DFT results

With DFT (r2SCAN), we obtain for the (01-18) surface of ZrTi3N4 [R-3m] a surface energy of 1.4 J/m2.

With r²SCAN+rVV10, we obtain for Na2C2O4 [P2_1/c, monoclinic] a shear modulus of 20 GPa and a Young's modulus of 53 GPa.

Calculations on Ag3CuS2 [I4_1/a, tetragonal] with DFT (r2SCAN) yield a binding energy of a hydrogen-like donor of 32.3 meV, an orbital radius of a hydrogen-like donor of 14.0 Å and a static permittivity that screens a point charge of 16.3.

Calculations on LaYO2(O2) [Cm, monoclinic] with hybrid DFT (HSE06) yield a theoretical band gap of 5.5 eV.

With derived from a search for surface states (r²SCAN), we obtain for CuAl3P2Se2 [P-4m2, tetragonal] a share of the crystal's semilocal gap that the face keeps of 100 %.

Calculations on In6MoO12 [R-3, rhombohedral] with DD-RSH-CAM with spin-orbit coupling yield a theoretical excess of the least direct gap over the band gap by DD-RSH-CAM of 0.03 eV.

With DFT (r2SCAN), we obtain for Pd4CuGaP (112) [P4/mmm, tetragonal] an adsorption energy of whole H2S in r2SCAN of -0.60 eV.

With DFT (LDA), we obtain for the (131) surface of SrCa5O6 [C2/m] a surface energy of 0.8 J/m2.

Calculations on Mn2Pt5Zn [Pbam] with DFT (r2SCAN) yield a bulk modulus of 208 GPa.

With DFT (r2SCAN), we obtain for ScNi5 (30-31) [P6/mmm, hexagonal] a work function of 4.2 eV.

With r²SCAN+U, we obtain for Fe2GeO4 [Fd-3m] a volume of 11 Å³/atom. Measurements on it find a volume of 10.63 Å³/atom (diffraction).

Calculations on Sr2CoNbO6 [Fm-3m] with r²SCAN+U, harmonic yield a lowest optical phonon at Γ (negative if imaginary) by r2SCAN+U of 43 cm⁻¹, a highest phonon at Γ without the LO shift by r2SCAN+U of 845 cm⁻¹, a lowest phonon among the waves that double the cell (negative if imaginary) by r2SCAN+U of 86 cm⁻¹, a most imaginary phonon (negative, or 0 if there is none) by r2SCAN+U of 0 cm⁻¹, a top of the phonon spectrum by r2SCAN+U of 847 cm⁻¹ and a mean phonon frequency by r2SCAN+U of 347 cm⁻¹.

Calculations on AgCu7Ga8O16 [C2/m, monoclinic] with r²SCANh yield a net magnetic moment of 0.0 μB/atom.

Calculations on GeMoO2 [Cmce, orthorhombic] with vdW-DF-cx yield a volume of 13 Å³/atom.

With DFT (r2SCAN), we obtain for Mn5Pd15B [P4/mmm] a shear modulus of 55 GPa and a Young's modulus of 149 GPa.

With hybrid DFT (HSE06), we obtain for ZnGa2SnO6 [R3] a theoretical least direct gap of 3.77 eV.

With DFT-PBEsol, we obtain for the (2-1-12) surface of Mg2Al7 [P-31m] a surface energy of 0.9 J/m2.

With DFT (r2SCAN), we obtain for Ti4Al2CN [P-3m1, trigonal] a net magnetic moment of 0.0 μB/atom.

Calculations on MnNi4Ga3 (01-18) [R-3m, rhombohedral] with PET-MAD, on structures that it relaxed and DFT didn't (remark: on (01−18), next to Mn and Ni) yield an energy of H2's fragments side by side by a learned potential, which relaxed the structures of -1.63 eV.

Calculations on Na2HgSiSe4 [I-42m] with r²SCAN+rVV10 yield a formation energy of -0.8 eV/atom.

Calculations on BaTi2O5 [Pnma] with hybrid DFT (HSE06) yield a least vertical distance from the electrons' band to the next, near its edge, in HSE06, up to 5 eV of 0.00 eV.

Calculations on LaPd2Au (201) [P4/mmm, tetragonal] with DFT (r2SCAN) yield a work function of 3.5 eV.

With DFT-PBEsol, we obtain for antiperovskite Sc3SnC (310) a work function of 3.2 eV.

Calculations on Ca2NiOsO6 [P2_1/c, monoclinic] with DFT (r2SCAN) yield a bulk modulus of 160 GPa.

With r²SCAN+rVV10, we obtain for Co4ZnGa11 [P2/m, monoclinic] a net magnetic moment of 0.0 μB/atom.

With DFT (r2SCAN), we obtain for Sc6S5 [R-3m, rhombohedral] a formation energy of -1.9 eV/atom.

With DFT (r2SCAN), we obtain for SrLaZnRuO6 [P2_1, monoclinic] a largest atomic moment of 1.53 μB, a magnetisation of 0.00 T and a lead of parallel spins over the best other order of -17 meV per magnetic atom.

Calculations on Y2BiO2 (101) [I4/mmm, tetragonal] with DFT (r2SCAN) yield a work function of 3.9 eV.

Calculations on MnFeCo2 [P4/mmm] with OFR2 yield a volume of 11 Å³/atom.

With r²SCAN, from the Fermi surface, we obtain for LaMgAl4 [P6/mmm, hexagonal] a mean plasma frequency of 4.38 eV.

Calculations on TiPtSi [Pnma, orthorhombic] with DFT (r2SCAN) yield a density of 10.17 g/cm³, an energy above competing phases of -128 meV/atom, a cohesive energy of 6.07 eV/atom and a states at Fermi level of 0.14 per eV per atom.

With r²SCAN+rVV10, we obtain for Ti2CN [R-3m] a volume of 10 Å³/atom.